Calculated properties

Formula, Space group, Case, experimental value, Method, Volume [Å³ per atom]
trigonal Ni3CuAl6, P3m1, -, -, DFT-PBEsol, 13.8
orthorhombic V4CdO10, Amm2, -, -, DFT-r2SCAN, 14.7
TiNb3CN3, R3m, -, -, DFT-PBEsol, 10.4
cubic Cu3AsS4, P-43m, +3% strain applied along the [001] axis, unstrained Cu3AsS4 (Pmn21): volume 18.37 Å³/atom (diffraction), DFT-PBEsol, 18.0